At the r2SCAN level, NiCo3Cr6Si2C2 in R-3m shows an incompressibility of 226 GPa.
According to r2SCAN, Ti2NiN3 in C2/m has a volume of 10.7 Å³/atom.
At the r2SCAN+U level, CrAl3O6 in P-31c shows a volume of 8.8 Å³/atom.
According to PBE0, NiTeO4 in P2_1/c has a calculated direct band gap of 3.56 eV and a mass density of 6.33 g/cm³.
According to PBEsol, Al7CrNb16C8 in P-6m2 has a mass density of 6.60 g/cm³ and a N(EF) of 0.47 per eV per atom.
According to r2SCAN+rVV10, barium zirconium selenide (BaZrSe3) in Cmc2_1 has a calculated bandgap energy of 0.00 eV.
At the the learned potential PET-MAD, at its own relaxed structure and not DFT's level, copper(II) sulphide (CuS) in R-3m shows a MLIP-relaxed volume of 16.77 Å³/atom, a formation energy from a machine learning potential at its own optimized geometries of -0.278 eV per atom and a machine-learned force field energy above the hull of competing phases at MLFF-optimised geometries of -26 meV atom⁻¹. In the lab, CuS (P63/mmc) shows a volume of 17.04 Å³/atom (diffraction). In the lab, CuS (hexagonal, P63/mmc) shows a formation enthalpy of -52.3 kJ/mol, or -0.271 eV/atom (298 K).
According to r2SCAN, FeCdO3(001) surface in Pnma has a work function of 5.96 eV.
At the r2SCAN level, ZrGa3O6 in R-3m shows a net magnetic moment μ of 0.00 μB per atom.
At the r2SCAN level, Al2AuCr in Pm shows a volume of 15.5 Å³/atom.
At the r2SCAN+rVV10 level, AuZn2SbO6 in Cccm shows a volume of 11.7 Å³/atom.
According to r2SCAN, scandium monoboride (ScB) in R-3m has a heat of formation of -0.65 eV per atom.